First-principles data

With r2SCAN+rVV10, we obtain for SrTe$_3$ (Pm$\bar{3}$n) an atomic volume of 30.6 Å3/atom.
Calculations on Pb$_4$OSe$_3$ (P4/nmm) with r2SCAN+rVV10 yield an atomic volume of 27.4 Å3/atom.
With r2SCAN+D4, we obtain for ScTeBr (Pmmn) an atomic volume of 30.7 Å3/atom.
Calculations on TaScO$_4$ (Cmmm) with r2SCAN meta-GGA yield an atomic volume of 11.9 Å3/atom.
Calculations on Ce$_3$B$_2$N$_4$ (Immm) with r2SCAN meta-GGA yield an atomic volume of 12.9 Å3/atom. Experimentally, it has a volume of 13.40 Å³/atom (diffraction).
With r2SCAN meta-GGA, we obtain for HBO$_2$ (P1) an atomic volume of 7.3 Å3/atom. In experiments on HBO2 (P21/c), the volume is 8.87 Å³/atom (diffraction).
Calculations on PdRb$_2$Te$_2$ (Immm) with r2SCAN+rVV10 yield an atomic volume of 34.6 Å3/atom.
With DFT (PBEsol), we obtain for SbAsF6 (Fdd2) an atomic volume of 16.8 Å3/atom.
With r2SCAN+rVV10, we obtain for Tl2SnSb2S6 (P-3) an atomic volume of 26.8 Å3/atom.
Calculations on AgPtCs (P$\bar{6}$m2) with r2SCAN meta-GGA yield an atomic volume of 31.6 Å3/atom.
With DFT (PBE), we obtain for Cs$_2$As$_2$N (Fmmm) an atomic volume of 36.4 Å3/atom.
With r2SCAN meta-GGA, we obtain for Li4EuP2 (R-3m) an atomic volume of 17.2 Å3/atom.
Calculations on Bi2Te2S (R3m) with HSE06+D3 yield an atomic volume of 29.9 Å3/atom. Experimentally, Bi2Te2S (R-3m) has a volume of 32.29 Å³/atom (diffraction).
Calculations on YAsSe (Pnma) with r2SCAN meta-GGA yield an atomic volume of 22.4 Å3/atom.
Calculations on CdBaAs$_2$O$_7$ (P$\bar{1}$) with r2SCAN meta-GGA yield an atomic volume of 14.7 Å3/atom.
Calculations on Ag$_6$PdNa (Fm$\bar{3}$m) with r2SCAN meta-GGA yield an atomic volume of 17.3 Å3/atom.
With r2SCAN meta-GGA, we obtain for LiCoS2 (P-3m1) an atomic volume of 14.2 Å3/atom.
With r2SCAN+rVV10, we obtain for Zr$_2$SI$_2$ (R$\bar{3}$m) an atomic volume of 26.7 Å3/atom.
Calculations on Be$_2$ZnCl$_6$ (Ibam) with r2SCAN+rVV10 yield an atomic volume of 23.1 Å3/atom.
Calculations on Sn$_2$Hg$_2$BaK (P$\bar{3}$m1) with r2SCAN meta-GGA yield an atomic volume of 34.3 Å3/atom.
With r2SCAN meta-GGA, we obtain for CaC$_6$ (P6$_3$/mmc) an atomic volume of 10.3 Å3/atom.
Calculations on Bi$_2$SnLi$_3$ (P4/mmm) with r2SCAN+rVV10 yield an atomic volume of 22.6 Å3/atom.
Calculations on PdHfTe2 (P3m1) with r2SCAN+rVV10 yield an atomic volume of 27.7 Å3/atom.
With r2SCAN+U, we obtain for monoclinic MnNiLa$_2$O$_6$ an atomic volume of 11.7 Å3/atom.
Calculations on Hg$_3$SiO$_2$F$_6$ (P$\bar{3}$m1) with r2SCAN+D4 yield an atomic volume of 16.2 Å3/atom.
Calculations on BiAlB$_2$O$_6$ (C2) with r2SCAN meta-GGA yield an atomic volume of 13.5 Å3/atom.
With r2SCAN meta-GGA, we obtain for PdBa (Pm$\bar{3}$m) an atomic volume of 29.0 Å3/atom.
With r2SCAN meta-GGA, we obtain for Cu$_3$NaO$_2$ (Ibam) an atomic volume of 12.7 Å3/atom.
With r2SCAN meta-GGA, we obtain for Ir$_3$SrLi$_6$ (P$\bar{6}$2m) an atomic volume of 20.0 Å3/atom.
With r2SCAN meta-GGA, we obtain for Pb$_3$AuBa (I4mm) an atomic volume of 31.8 Å3/atom.
Calculations on GaCd$_2$Er (Cmcm) with r2SCAN meta-GGA yield an atomic volume of 21.6 Å3/atom.
Calculations on Ba2MgCd3 (R-3m) with r2SCAN+rVV10 yield an atomic volume of 30.3 Å3/atom.